Simulation summary

When LaIrAl3 in I4mm is calculated with vdW-DF-C09, the cell volume per atom is 20.0 Å³/atom.
We ran PBEsol+D3(BJ) on AlBP2 in R3m (at 6 GPa) and found that its cell volume per atom is 14.7 Å³/atom.
We ran DFT (PBEsol) on La2Ru2GeSi in P4mm, #99 (external pressure of 4 GPa) and found that its cell volume per atom is 20.1 Å³/atom.
When Pb3HgSeTe3 in Amm2, #38 is calculated with DFT-LDA, the cell volume per atom is 30.4 Å³/atom.
When Sc2AsSe in C2/m, #12 is calculated with DFT (PBEsol), the cell volume per atom is 19.8 Å³/atom.
When Pb3Ge5 in Pmm2, #25 is calculated with OFR2, the cell volume per atom is 28.9 Å³/atom.
We ran DFT (PBEsol) on geikielite (MgTiO3) in R-3 (+1% biaxial strain in the (11-20) plane) and found that its cell volume per atom is 10.3 Å³/atom. Measurements on unstrained MgTiO3 (R-3) find a volume of 10.26 Å³/atom (diffraction).
We ran HISS on Sc3Ru2Zn in P4/mmm, #123 and found that its cell volume per atom is 17.2 Å³/atom.